- Cs2TiNiH6 in P4/mmm: r²SCAN+rVV10 volume per atom 13 A^3/atom
- GaCl in Cmcm: r²SCAN+rVV10 volume per atom 24 A^3/atom
- AgBiP2S6 in P2_1: r2SCAN volume per atom 23 A^3/atom; vs measured: AgBiP2S6 (P-1): volume = 21.67 Å³/atom (293 K, diffraction)
- LiMgCdIn in I4/mmm: r2SCAN volume per atom 21 A^3/atom
- V3Te4 in C2/m: r²SCAN+rVV10 volume per atom 24 A^3/atom; vs measured: volume = 22.29 Å³/atom (diffraction)
- AgScP2S6 in P-31c: r²SCAN+rVV10 volume per atom 21 A^3/atom; vs measured: volume = 21.28 Å³/atom (diffraction)
- LiAu2 in Fd-3m: r2SCAN volume per atom 19 A^3/atom
- Ti2Os in I4/mmm: r2SCAN volume per atom 15 A^3/atom